Computed values

| Crystal | Symmetry | System | Method | Remark | Result | experimental value |
|---|---|---|---|---|---|---|
| ZrTi3N4 | Pm-3m | - | DFT (PBE) | - | ΔEf -1.90 eV per atom | - |
| face-centered tetragonal In | - | under 1 GPa pressure | r2SCAN+rVV10 | - | density of states within about 0.2 eV of the Fermi energy 0.406 states/eV per atom; mean carrier speed at the Fermi energy 16.40 10⁵ m/s | - |
| In3Sn | I4/mmm | - | RPBE | doubtful: it includes the strain energy of another functional's geometry | ΔE_mix vs. I4/mmm In and I4/mmm Sn 3.238 meV/atom | - |
| K2PdCl4 | P4/mmm | - | DFT (PBE) | - | calculated minimum direct band gap 1.500 eV | optical gap 1.83 eV (single crystal, 8 K, optical absorption) |
| ScGaN2 | P3m1 | -3% biaxial strain in the (0001) plane | PBEsol on HSE06 bands + SOC | - | orientation-averaged electron mobility at 300 K 696.0 cm²/Vs; average in-plane electron mobility at 300 K (strain plane) 801.8 cm²/Vs; electron mobility perpendicular to the strained plane at 300 K 484.2 cm²/Vs; hole mobility at 300 K averaged over x, y and z 20.00 cm²/Vs; hole mobility at 300 K averaged over directions in the strained plane 28.91 cm²/Vs; μp normal to the strained plane at 300 K 2.170 cm²/Vs | - |
| half-Heusler ScNiSb | - | - | DFT (LDA) | - | average volume per atom 17.6 Å³/atom | - |
| GaAs | - | strained +2.25% in shear between [110] and [001] | mBJ+SOC | - | electron effective mass 0.08 m0 | unstrained GaAs (zincblende, F-43m): electron mass 0.068 m_e |
| SiC | P3m1 | - | GFN1-xTB (tight binding) | - | relative energy vs. the sphalerite-type polymorph 16.78 meV/atom | - |
| InAl2BN4 | P-42m | - | GLLB-SC | - | calculated energy band gap 3.40 eV | - |
| AlN | - | +3% axial strain along [11-20] at fixed cross-section | DFT (PBE) | - | electron effective mass 0.28 m0 | - |
| cristobalite-type BPO4 | I-4 | under 16 GPa pressure | DFT (PBEsol) | - | B0 121 GPa | BPO4 (I-4): bulk modulus 56 GPa (powder, high-pressure X-ray diffraction) |
| B2NAs | P-4m2 | +3% axial strain along [110] at fixed cross-section | revTPSS | - | total energy per atom referenced to zero strain 9.438 meV/atom; applied uniaxial stress (σ > 0 for tension) 10.69 GPa | - |
| KLaS2 | R-3m | - | DFT (PBEsol) | - | B0 40 GPa | - |
| L12 YPt3 | Pm-3m | (001) plane strained biaxially by +2%, remaining dimensions unchanged | DFT (PBEsol) | - | ρ0λ within the basal plane 10.79 10⁻¹⁶ Ω m²; out-of-plane (c-axis) ρλ product 10.75 10⁻¹⁶ Ω m²; total energy per atom referenced to zero strain 17.22 meV/atom; average in-plane normal stress (+ tensile, − compressive) 7.711 GPa | - |
| In2AlP2As | I-4m2 | - | GW (G0W0 from PBE) | - | calculated minimum direct band gap 1.580 eV | - |
| D022-TiGa3 | I4/mmm | - | rev-vdW-DF2 | - | average volume per atom 15.6 Å³/atom | volume 15.67 Å³/atom (diffraction) |